Computed values

compound, space group, system, method, cell volume per atom [A^3/atom], experimental value
Ca2STe, R3m, -, DFT (LDA), 34.5, -
TlSiS3, P-31m, -, PET-OMAD-S+D3(BJ) (machine-learned potential), 20.8, -
magnesium zinc telluride MgZnTe2, P-4m2, 1/1 superlattice, DFT (LDA), 29.4, -
tin silicide Sn5Si7, Cm, 3 GPa, DFT-HSE06, 26.1, -
Ti3CN2, Cm, -, DFT-PBEsol, 9.8, -
intermetallic ZrTi2CdIn2, I4/mmm, -, DFT (LDA), 18.7, -
Mg2SiSe4, Fd-3m, -, optB88-vdW, 23.0, -
half-Heusler PdTiGe, -, -, DFT-r2SCAN, 17.3, "PdTiGe (P-62m): volume = 15.52 Å³/atom (293 K, diffraction)"
intermetallic Ru4Al3In9, P1, +1.2% isotropic strain within the (001) plane, DFT-r2SCAN, 21.3, -
NaO3 (sodium ozonide), P21, -, DFT-r2SCAN, 13.0, NaO3 (Imm2): volume = 13.33 Å³/atom (diffraction)
Sr2NiCu, R3m, -, optB88-vdW, 28.7, -
lutetium osmium silicide LuOsSi3, I4mm, -, DFT-HSE06, 16.8, -